Formula & Symmetry & experiment & Functional & Calculated band gap [eV] \\
\hline
tetragonal barium titanium oxide & - & band gap = 3.2 eV & PBE & 1.84 \\
RbGd2F7 & C2/m & - & PBE & 4.61 \\
Cr5O9Cl6 & R3 & - & r²SCAN+rVV10 & 1.64 \\
LiLaRhO4 & I4/mcm & - & r2SCAN & 0.70 \\
HgBrCl & Cmc2$_{1}$, No. 36 & - & r²SCAN+rVV10 & 2.76 \\
cubic double perovskite BiYBa$_{2}$O$_{6}$ & - & - & r2SCAN & 2.82 \\
CoKF$_{4}$ & Cmc2$_{1}$, No. 36 & - & r²SCAN+U & 2.59 \\
NaSbSe$_{2}$ & C2/c, No. 15 & NaSbSe2 (Fm-3m): band gap = 1.3 eV (298 K, approximate) & HSEsol & 0.90 \\
La2TiO5 & Pnma & - & r2SCAN & 3.84 \\
AgNaI$_{2}$ & I4$_{1}$/amd, No. 141 & - & DD-RSH-CAM with spin-orbit coupling & 3.93 \\
Os$_{2}$MgU & Fm-3m, No. 225 & - & PBE & 0.00 \\
K5Co2F12 & C2/m & - & r²SCAN+U & 0.98 \\